{"compound": "HfSi4C5", "space_group": "I-4", "system": "(100) surface, 7.1 Å film", "method": "DFT-PBE", "remark": "doubtful: it includes the strain energy of another functional's geometry", "surface formation energy [J/m^2]": 3.3}
{"compound": "orthorhombic TiMo2RuN2", "space_group": "No. 44", "system": "tungsten on the molybdenum site (site 2 of 2), dopant: W, 25%", "method": "DFT-r2SCAN", "DOS near E_F (about ±0.4 eV) [states/eV per atom]": 0.498}
{"compound": "Ta3NbO10", "space_group": "Pm", "method": "DFT-PBEsol", "ΔE_f [eV per atom]": -2.8}
{"compound": "GeSb2Te4", "space_group": "R3m", "method": "rev-vdW-DF2", "lattice constant a [Å]": 4.282, "c-axis length [Å]": 41.23, "mass density [g/cm3]": 6.289, "mean nearest-neighbour distance [Å]": 2.993, "avg. interlayer spacing [Å]": 13.74, "experiment": "GeSb2Te4 (stable, layered, R-3m): density 6.467 g/cm³ (calculated from lattice parameters)"}
{"compound": "hexagonal NiMoP2(11-20) slab", "space_group": "No. 194", "system": "5.0 Å thick", "method": "DFT-r2SCAN", "vacuum work function [eV]": 4.9}
{"compound": "rhombohedral AgAl", "space_group": "No. 166", "system": "neutral silver self-interstitial, silver-rich, 32 atoms/cell", "method": "DFT (LDA)", "formation energy E_f [eV]": 2.5}
{"compound": "tetragonal CaCo2P2(100) slab", "space_group": "No. 139", "system": "5.7 Å thick", "method": "DFT-PBEsol", "mean nearest-neighbour distance [Å]": 2.280, "distance between the top and bottom atomic planes of the slab [Å]": 4.408, "shortest nearest-neighbor distance [Å]": 2.076}
{"compound": "rhombohedral Pb2CGe(11-20) slab", "space_group": "No. 160", "system": "8.2 Å thick", "method": "DFT-PBE", "remark": "doubtful: the cells may differ in a second way, such as a distortion that only some of them made, so their differences needn't come from the stated change", "surface formation energy [J/m^2]": 0.0}
{"compound": "orthorhombic SnSi2Ge3(010) slab", "space_group": "No. 44", "system": "H-terminated 18.2 Å slab", "method": "DFT (LDA)", "CBM depth below vacuum [eV]": 3.5}
{"compound": "rhombohedral ordered Al0.5In0.5N", "space_group": "No. 166", "method": "rVV10", "computed minimum direct energy gap [eV]": 2.401, "experiment": "Al0.5In0.5N (alloy, wurtzite, P63mc): optical gap 2.56 eV (film, sputtered on sapphire, degenerate n-type 10^20-10^21 cm-3, Burstein-Moss shifted)"}
{"compound": "Ge(001) slab", "system": "H-terminated 8.5 Å slab", "method": "DFT-PBE", "CBM depth below vacuum [eV]": 3.8}
{"compound": "orthorhombic ordered WS1.5Te0.5", "space_group": "No. 31", "method": "r2SCAN+rVV10", "remark": "doubtful", "electron effective mass m* [m_0]": 0.52}
{"compound": "orthorhombic TiWO5(100) slab", "space_group": "No. 31", "system": "3.8 Å thick", "method": "DFT-PBE", "CBM depth below vacuum [eV]": 4.3}
{"compound": "InGaN2", "space_group": "P3m1", "system": "neutral In-on-Ga antisite (site 1 of 4), 48-atom cell, from the pure elements", "method": "DFT-PBEsol", "remark": "doubtful: it includes the strain energy of another functional's geometry", "formation energy E_f [eV]": 1.1}
{"compound": "B20 RhSn(001) slab", "system": "7.6 Å thick", "method": "MACE-MPA-0 (machine-learned potential)", "surface formation energy [J/m^2]": 0.9}
{"compound": "alpha-SnO", "space_group": "P4/nmm", "system": "sheet, 3 layers", "method": "rev-vdW-DF2", "ionization energy [eV]": 4.5, "experiment": "SnO (P4/nmm): ionisation energy 4.65 eV (film, p-type, measured in air, photoelectron spectroscopy in air)"}
{"compound": "tetragonal ordered W0.5Mo0.5O3", "space_group": "No. 99", "system": "niobium on the tungsten site, substitution level 1/4", "method": "DFT-PBEsol", "lattice constant a [Å]": 5.319, "c-axis length [Å]": 3.988, "average bond length at the dopant site (5 nearest neighbors) [Å]": 1.930, "atomic volume change ΔΩ/Ω_0 [%]": 1.168}
{"compound": "tetragonal KLiHfN2", "space_group": "No. 115", "method": "PET-OMat-S (machine-learned potential)", "maximum phonon frequency at Γ (simulation cell) [1/cm]": 748.7}
{"compound": "orthorhombic AuCuSn8(010) slab", "space_group": "No. 21", "system": "17.4 Å thick", "method": "DFT-r2SCAN", "remark": "doubtful: it includes the strain energy of another functional's geometry", "surface formation energy [J/m^2]": 0.4}
{"compound": "monoclinic InGaO3(100) slab", "system": "6.5 Å thick", "method": "DFT-PBE", "surface formation energy [J/m^2]": 0.4}
{"compound": "tetragonal MoFePt2", "space_group": "No. 123", "method": "EAM (force field)", "average volume per atom [Å³ per atom]": 14}
{"compound": "β-Sn(110) slab", "space_group": "No. 141", "system": "4.2 Å thick", "method": "DFT (LDA)", "remark": "doubtful", "DOS near E_F (about ±0.2 eV) [states/eV per atom]": 0.620}
{"compound": "tetragonal WTiO4", "space_group": "No. 113", "method": "DFT-r2SCAN", "ΔE_f [eV per atom]": -2.6}
{"compound": "trigonal MoSTe", "space_group": "No. 156", "method": "rev-vdW-DF2", "lattice constant a [Å]": 3.349, "c-axis length [Å]": 26.35}
{"compound": "orthorhombic PtCuAl4(110) slab", "space_group": "No. 67", "system": "4.5 Å thick", "method": "DFT-r2SCAN", "remark": "doubtful: it includes the strain energy of another functional's geometry", "surface formation energy [J/m^2]": 1.2}
{"compound": "trigonal ordered InAs0.5Sb0.5(11-20) slab", "space_group": "No. 156", "system": "6.7 Å thick", "method": "PET-OMAD-S (machine-learned potential)", "surface formation energy [J/m^2]": 0.4}
{"compound": "triclinic ordered Cd0.3Hg0.5Zn0.2Te", "space_group": "No. 1", "method": "DFT-PBEsol", "mass density [g/cm3]": 6.897, "mean nearest-neighbour distance [Å]": 2.743, "lattice constant a [Å]": 7.862, "b-axis lattice constant [Å]": 9.053, "c-axis length [Å]": 10.18, "mean interatomic distance between cadmium and its 4 nearest neighbouring atoms [Å]": 2.808}
{"compound": "wurtzite AlAs", "system": "neutral arsenic antisite on the aluminum site, aluminum-rich, 36 atoms/cell", "method": "PBE+D3(BJ)", "remark": "doubtful: it includes the strain energy of another functional's geometry", "formation energy E_f [eV]": 3.0}
{"compound": "CuPt-ordered GaP0.5As0.5(11-20) slab", "system": "5.9 Å thick", "method": "HSE06@PBE", "CBM depth below vacuum [eV]": 4.7}
{"compound": "NiSi", "system": "(001) film, about 8 Å thick", "method": "DFT-PBE", "vacuum work function [eV]": 4.5}
{"compound": "GaAl2P2As", "space_group": "Imm2", "system": "(010) surface, 11.7 Å film", "method": "HSE06@PBE", "computed band gap [eV]": 1.7}
{"compound": "monoclinic ordered W0.5Mo0.5SSe", "space_group": "No. 8", "system": "nanosheet, 1-layer", "method": "HSE06@PBE", "computed minimum direct energy gap [eV]": 2.264, "experiment": "W0.5Mo0.5SSe (alloy, P63/mmc): optical gap 1.74 eV (nanostructure, UV-Vis absorbance)"}